DFT results

LaAsP2 (C2/m), +3% biaxial strain in the (010) plane
functional: DFT (PBE)
average volume per atom: 22.8 Å3/atom

Na2SnPbI6 (P4/mmm)
functional: DFT (PBEsol)
electron effective mass: 0.10 m_e

hexagonal BaCoO3, +1% (0001) biaxial strain
functional: DFT (PBEsol)
D(E) averaged from about 0.2 eV below to about 0.2 eV above EF: 0.467 states/eV per atom
spin polarisation near the Fermi level: -96.09 %
maximum site-projected spin moment: 0.793 μB
energy relative to the unstrained structure: 1.527 meV per atom
mean in-plane normal stress in the tension-positive convention: 2.171 GPa
experiment: unstrained BaCoO3 (hexagonal, chains of face-sharing CoO6 octahedra, P63/mmc): ordered moment = 0.53 μB (for Co, neutron powder diffraction)

Co3NiSi8 (R-3m), +2% biaxial strain in the (0001) plane
functional: MACE-MPA-0 (machine-learned potential)
average volume per atom: 13.4 Å3/atom

open-framework Si (Si24) (Cmcm)
functional: r2SCAN+rVV10
calculated lowest direct band-gap energy E_dir: 0.737 eV
experiment: smallest direct gap = 1.51 eV (single crystal, optical absorption)

epsilon-TiH2 (I4/mmm), +1.6% biaxial strain in the (001) plane
functional: vdW-DF2
D(E) averaged from about 0.2 eV below to about 0.2 eV above EF: 0.443 states/eV per atom
mean Fermi velocity ⟨vF⟩: 2.304 10⁵ m/s
energy relative to the unstrained structure: 0.904 meV per atom
mean in-plane normal stress in the tension-positive convention: 2.326 GPa

YCl (R-3m)
functional: rev-vdW-DF2
average volume per atom: 27.5 Å3/atom

LiCuBr2 (P-4m2)
functional: B3PW91
calculated lowest direct band-gap energy E_dir: 3.001 eV